First-principles data

Q: What does DFT (PBEsol) give for Co2Ge5Ni2Si3 (Cm)?
A: The N(E) within ~0.4 eV of EF is 0.292 states/eV per atom.

Q: What does hybrid DFT (HSE06) give for MoO6Rh2 (P4_2/mnm) (remark: doubtful)?
A: The calculated bandgap is 0.63 eV.

Task: estimate the DFT (PBEsol) result for Cr substituting for V in ZrV4Mo (F-43m) (1 in 16).
Answer: N(E) within ~0.4 eV of EF 1.211 states/eV per atom

Task: estimate the DFT (r2SCAN) result for the (100) surface plane of Cl2CuFRb (I4/mcm) (slab thickness = 14.6 Å) (remark: doubtful: the k-mesh, or the interpolation on it, may be too coarse).
Answer: N(E) within ~0.2 eV of EF 0.220 states/eV per atom

Q: What does SCAN+rVV10 give for AtCoO6Ra (P312) (remark: doubtful)?
A: The hole effective mass (harmonic mean over directions) is 5.619 m_e.

Q: What does HISS+SOC give for a sheet of CaBiBS4 (C2/m) (2 layers)?
A: The electron band mass is 0.56 m_e.

Q: What does hybrid DFT (HSE06) give for rosiaite (O6PbSb2)?
A: The V/N is 14.8 Å³ per atom.
Measurements on it find a volume of 14.54 Å³/atom (diffraction).

Q: What does DFT (PBEsol) give for a neutral Mg vacancy (next to 4 Te) in Mg4STe3 (Pmm2) (32-atom cell) (remark: doubtful: the moment doesn't fit the electron count, so bands are partly filled on this k-mesh)?
A: The cell spin magnetic moment is 1.775 μ_B and the largest local spin magnetic moment μ_spin is 0.232 μ_B.

Task: estimate the MACE-MPA-0 (machine-learned potential) result for substitutional Br on the N site in InNTi2 MAX phase (sublattice concentration 1/8).
Answer: ΔE_sub 5.66 eV

Task: estimate the DFT (PBEsol) result for the (311) surface plane of Si (H-terminated 13.1 Å slab).
Answer: calculated direct band gap 1.140 eV
As measured, bulk Si (Fd-3m) has a smallest direct gap of 3.4 eV (300 K).

Q: What does DFT (r2SCAN) give for AuGaSe2 (Pna21)?
A: The E_f is -0.42 eV/atom.

Q: What does rVV10 give for a sheet of CaI2 (R-3m) (1 layer)?
A: The energy of cleavage is 0.22 J/m².

Task: estimate the SG4 result for the (100) surface plane of SiZr2 (I4/mmm) (slab thickness = 5.8 Å) (remark: doubtful: it includes the strain energy of another functional's geometry).
Answer: surface energy 2.09 J/m²

Task: estimate the hybrid DFT (HSE06) result for the (110) surface plane of Au5InY4 (P4/mmm) (slab thickness = 5.0 Å).
Answer: N(E) within ~0.2 eV of EF 0.602 states/eV per atom

Q: What does DFT (r2SCAN) give for Cl6MnSnTl2 (R-3) (remark: not the ground state)?
A: The lattice parameter a is 7.511 Å and the lattice parameter c is 17.52 Å.

Q: What does hybrid DFT (HSE06) give for substitutional Ni on the Zn site (next to 4 Au and 4 Rh) in AuRh3Zn4 (Pmmm) (sublattice concentration 1/16)?
A: The N(E) within ~0.4 eV of EF is 0.286 states/eV per atom.